DFT results

formula  space group  case  functional  remark  result  measured
ilmenite-type ZnTiO3  -  substitutional Se impurity at the Ti site (Se(Ti)), sublattice concentration 1/8  PBEsol  -  substitutional energy 7.9 eV  -
hexagonal Yb-Au compound Yb7Au3  No. 186  -  r2SCAN  -  unit-cell parameter a 10.12 Å; cell parameter along the c axis 6.407 Å  a = 10.372, c = 6.514 Å (diffraction)
SiAs2  -  neutral As-site vacancy (V(As)) (site 3 of 4) in a sheet, supercell size: 48 atoms  r2SCAN+rVV10  -  conduction band minimum below the vacuum level 5.2 eV  -
triclinic Ba-Au compound Ba4Au3  No. 2  -  PET-MAD-S 1.6 (machine-learned potential)  -  mean atomic volume 42 Å3/atom  -
V11Mo  Immm  (001) surface, 19.0 Å film  r2SCAN  -  average distance from each atom to its closest neighbor 2.532 Å; slab thickness between the outermost nuclei 16.91 Å; shortest nearest-neighbor distance 2.467 Å  -
MgCu4Bi  F-43m  Pt substituting for Cu, 1 in 16  BLYP  -  mean density of states in a window of roughly ±0.4 eV centred on E_F 0.325 states/eV per atom  -
D023 MgAg3  I4/mmm  (100) surface, 8.1 Å film  r2SCAN+rVV10  doubtful: it includes the strain energy of another functional's geometry  specific surface energy 1.2 J m-2  -
tetragonal Ta-Ir-Al compound Ta2Ir3Al3  No. 115  -  PBEsol  -  unit-cell parameter a 3.937 Å; cell parameter along the c axis 7.728 Å; ρ 14.13 g/cm3; average distance from each atom to its closest neighbor 2.679 Å; mean nearest-neighbour (NN) distance of iridium for a coordination number of 12 2.775 Å  -
rhombohedral ordered Sc0.4In0.6N  No. 160  neutral In-site vacancy (V(In)) (site 1 of 3), supercell size: 30 atoms  HSE06  -  calculated largest energy gap near the Fermi level 0.958 eV; calculated E_LUMO − E_HOMO 0.958 eV; net spin magnetisation per cell 3 μB; largest atomic spin magnetic moment 0.635 μB  -
rhombohedral ordered Hf0.25Zr0.125Ti0.625N  No. 160  substitutional C impurity at the N site (C(N)) (site 2 of 8), x_C = 12.5%  LDA  -  mean density of states in a window of roughly ±0.4 eV centred on E_F 0.371 states/eV per atom  -
Pd4Te  P-421c  (110) surface, 11.4 Å film  r2SCAN+SOC  -  calculated band gap 0.0 eV  -
orthorhombic SiO2  No. 72  -  r2SCAN  -  m_e* 0.50 m_0  SiO2 (amorphous): electron mass 0.5 m_e (film, tunnelling effective mass, thermally grown thin oxide, Fowler-Nordheim tunnelling)
tetragonal Sc-Hf-Ir compound ScHfIr2  No. 123  -  HISS  -  calculated band gap 0.0 eV  -
hexagonal ordered NbSe1.5Te0.5  No. 187  substitutional Cl impurity at the Te site (Cl(Te)), sublattice concentration 1/6  r2SCAN+D3(BJ)  -  substitutional energy -1.7 eV  -
monoclinic ordered Mg0.5Zn0.5S0.75Te0.25  No. 8  (010) face, 6.0-Å-thick slab  r2SCAN  -  specific surface energy 0.5 J m-2  -
orthorhombic Ag2SnS2Se  No. 36  (100) face, 6.1-Å-thick slab  vdW-DF3-opt1  -  conduction band minimum below the vacuum level 4.3 eV  -
CsHg2GaSe4  -  (001) film, about 9 Å thick (on the ordered crystal's own axes), with Cu for the outermost Hg  r2SCAN  -  largest atomic spin magnetic moment 0.224 μB  -
tetragonal Ca-Mg-Cu compound Ca2MgCu4  No. 140  (101) face, 15.0-Å-thick slab  r2SCAN  -  calculated band gap 0.0 eV  -
monoclinic cesium telluride CsTe4  No. 14  substitutional I impurity at the Te site (I(Te)) (site 3 of 4), sublattice concentration 1/32  r2SCAN  -  unit-cell parameter a 8.022 Å; unit-cell parameter b 7.526 Å; cell parameter along the c axis 14.25 Å; mean distance between the dopant and its 5 nearest neighbours 3.451 Å; ΔV_atom/V_atom 0.836 %  -
cubic Ca-Pt-Pd-In compound CaPtPdIn  No. 216  -  r2SCAN-L  -  mean density of states in a window of roughly ±0.2 eV centred on E_F 0.467 states/eV per atom; mean magnitude of the group velocity on the Fermi surface 7.327 10⁵ m/s  -
cubic magnesium nickel oxide Mg6NiO8  No. 225  neutral Mg-site vacancy (V(Mg)), supercell size: 30 atoms  PBEsol  -  net spin magnetisation per cell 2 μB; largest atomic spin magnetic moment 0.268 μB  -
hexagonal tungsten molybdenum vanadium telluride WMo2VTe8  No. 187  -  r2SCAN+rVV10  -  largest atomic spin magnetic moment 1.240 μB  -
monoclinic Ag2GeTe3  No. 8  neutral Te antisite on the Ge site (Te(Ge)), supercell size: 30 atoms  r2SCAN  -  mean density of states in a window of roughly ±0.4 eV centred on E_F 0.172 states/eV per atom  -
GdScGe  I4/mmm  -  MS0  -  calculated band gap 0.0 eV  -
trigonal cesium yttrium manganese bromide CsYMnBr6  No. 149  -  LDA+U+SOC  -  largest atomic spin magnetic moment 4.563 μB; maximum on-site orbital magnetic moment (absolute value) 0.006 μB  -
Ti2Mo3Si3  Ibam  (100) surface, 9.6 Å film  HSE06  -  mean density of states in a window of roughly ±0.2 eV centred on E_F 0.502 states/eV per atom  -
monoclinic hafnium zirconium molybdenum oxide HfZrMoO6  No. 8  -  MS0  -  largest atomic spin magnetic moment 1.759 μB  -
tetragonal Ir-Rh-Ni compound IrRh2Ni5  No. 139  substitutional Fe impurity at the Ir site (Fe(Ir)), sublattice concentration 1/4  PBEsol  -  mean density of states in a window of roughly ±0.4 eV centred on E_F 1.599 states/eV per atom; near-E_F spin polarization -20.32 %; net spin magnetisation per cell 15.54 μB; largest atomic spin magnetic moment 2.706 μB  -
trigonal SrRhO6I  No. 149  -  PBEsol  without LO-TO splitting  highest-frequency Γ mode without LO–TO splitting 654 cm-1  -
monoclinic Hf3ZrC3N  No. 8  substitutional O impurity at the N site (O(N)) (next to 3 Hf and 3 Zr), sublattice concentration 1/6  r2SCAN  -  mean density of states in a window of roughly ±0.4 eV centred on E_F 0.169 states/eV per atom  -
orthorhombic Ru-Pt-Ga compound Ru2PtGa3  No. 65  (100) face, 8.4-Å-thick slab  r2SCAN  -  average distance from each atom to its closest neighbor 2.576 Å; slab thickness between the outermost nuclei 6.604 Å; shortest nearest-neighbor distance 2.539 Å  -
tetragonal Y-Ag compound Y4Ag  No. 87  neutral Ag-site vacancy (V(Ag)), supercell size: 25 atoms  r2SCAN+SOC  -  mean density of states in a window of roughly ±0.4 eV centred on E_F 1.321 states/eV per atom  -